Computed values

## LaPS (space group Pnma, #62), electron carriers
HSE06 + spin-orbit coupling results
thermopower S with 1e+18 carriers/cm³ at 600 K: -440 uV/K
thermopower S with 1e+19 carriers/cm³ at 600 K: -248 uV/K
thermopower S with 1e+20 carriers/cm³ at 600 K: -87 uV/K

## AuAlS2 (gold aluminum sulfide) (space group P6_3/mmc, #194), at 600 K
r²SCAN results
lattice thermal conductivity (κl) along [100]: 6.5 W m⁻¹ K⁻¹
LTC along the b-axis: 6.5 W m⁻¹ K⁻¹
c-axis lattice thermal conductivity: 11 W m⁻¹ K⁻¹

## Mo2Ga2C (molybdenum gallium carbide) (space group P6_3/mmc, #194)
r²SCAN results
pressure coefficient dω/dp of the highest optical phonon: 4.8 cm-1/GPa
Grüneisen constant of the highest-frequency vibration: 1.30
minimum mode Grüneisen parameter for frequencies at or above 50 cm-1: 0.32
incompressibility: 166 GPa
lab value: bulk modulus 139 GPa (synchrotron X-ray diffraction in a diamond anvil cell)

## Ca2ZnP2 (space group Cmc21)
r²SCAN results
remark: signs depend on the cell's orientation
electro-optic tensor element r23: 1.10 pm/V
electro-optic tensor element r51: -0.35 pm/V
electro-optic tensor element r33: 0.25 pm/V
electro-optic tensor element r13: 0.13 pm/V
electro-optic tensor element r42: 0.10 pm/V

## STe4Zn5 (space group Imm2, #44), electron carriers
r2SCAN + spin-orbit coupling results
thermopower S with 1e+18 carriers/cm³ at room temperature: -249 uV/K
thermopower S with 1e+19 carriers/cm³ at room temperature: -92 uV/K
thermopower S with 1e+20 carriers/cm³ at room temperature: -29 uV/K

## AsHNa4O5 (space group Pnma, #62)
r²SCAN results
mean on-site interatomic force constant (IFC) for Na: 58 N/m
mean on-site interatomic force constant (IFC) for H: 282 N/m
mean on-site interatomic force constant (IFC) for As: 816 N/m
mean on-site interatomic force constant (IFC) for O: 258 N/m

## Y2Ti3O9 (yttrium titanium oxide) (space group Pnma, #62)
r²SCAN results
remark: has imaginary modes
optical dielectric constant: 5.69
index of refraction (n): 2.39
double refraction: 0.031
below-gap reflectance: 0.167
electronic polarizability αe: 23.9 Å³ per formula unit
max. polar LO freq.: 862 cm⁻¹

## ClNSr2 (space group R-3m, #166), at 600 K
r²SCAN results
phonon frequency below which 50% of the heat is carried: 74 cm⁻¹
phonon frequency below which 90% of the heat is carried: 147 cm⁻¹